DFT results

With HSE06 hybrid DFT, we obtain for Cd2 O8 Ti3 (C2/m) a theoretical E_g (direct) of 4.31 eV, a theoretical band-gap energy (incl. SOC) of 4.18 eV, a density of 5.29 g/cc and a ΔE vs. competing phases of 4 meV/atom.
With HSE06 hybrid DFT, we obtain for VMo2O6 (P42/mnm) a theoretical E_g (direct) of 0.80 eV and a density of 5.87 g/cc.
With HSE06 hybrid DFT, we obtain for wurtzite InP (P63mc) a theoretical E_g (direct) of 1.44 eV, a theoretical band-gap energy (incl. SOC) of 1.41 eV, a density of 4.71 g/cc and a ΔE vs. competing phases of -255 meV/atom. In the lab, InP (F-43m) shows a density of 4.81 g/cm³. In the lab, InP (P63mc) shows a band gap of 1.42 eV (nanostructure, 300 K, photoluminescence).
Calculations on Be1 Cd1 Ge2 P4 (I4̄) with HSE06 hybrid DFT yield a theoretical E_g (direct) of 2.03 eV and a theoretical band-gap energy (incl. SOC) of 1.70 eV.
Calculations on Mg1 O6 Si1 Te1 (P3̄1c) with HSE06 hybrid DFT yield a theoretical E_g (direct) of 5.55 eV, a theoretical band-gap energy (incl. SOC) of 5.41 eV, a density of 4.98 g/cc and a ΔE vs. competing phases of 51 meV/atom.
With HSEsol, we obtain for CuAu-ordered GaAlAs2 (P-4m2) a theoretical E_g (direct) of 1.93 eV, a theoretical band-gap energy (incl. SOC) of 1.72 eV, a density of 4.57 g/cc and a ΔE vs. competing phases of 4 meV/atom.
Calculations on AgMg2GaS4 (I-42m) with HSE06 hybrid DFT yield a theoretical E_g (direct) of 3.37 eV.
Calculations on InAlN2 (Pna21) with HSE06 hybrid DFT yield a theoretical E_g (direct) of 2.81 eV. Measurements on Al0.5In0.5N (alloy, wurtzite, P63mc) find an optical gap of 2.56 eV (film, sputtered on sapphire, degenerate n-type 10^20-10^21 cm-3, Burstein-Moss shifted).